Simulation summary

formula; symmetry; experiment; method; result
BaMoO₈P₂; C2/m; ordered moment 1.42 μB (monoclinic yavapaiite-type, for Mo, 1.5 K, neutron powder diffraction); DFT-r2SCAN; maximum local moment m_max 1.06 Bohr magnetons
CCoY; P4₂/mmc; -; DFT-r2SCAN; ΔEf -0.4 eV per atom
Ni₂PdS₆; P2₁/c; -; DFT-HSE06; calculated energy gap 1.4 eV
cubic SiSr₂; -; -; a fit to the RPA's screening (on r2SCAN's bands); inverse range of the dielectric screening 1.10 Å⁻¹
IrNiO₆Sr₂; P4/m; -; DFT-r2SCAN; ΔEf -1.8 eV per atom
L12 TiPt3; Pm-3m; -; DFT-PBE; "shear modulus G 111 GPa; elastic modulus (E) 288 GPa"
Ga₃NiTa₅; P6₃/mcm; -; r2SCAN+rVV10; "calculated density 13.71 g/cc; formation energy with respect to competing phases 90 meV atom⁻¹; E_coh 6.47 eV per atom; DOS at EF 0.59 per eV per atom"
H₂MnO₃; Cm; -; r2SCAN+U+rVV10; ΔEf -1.4 eV per atom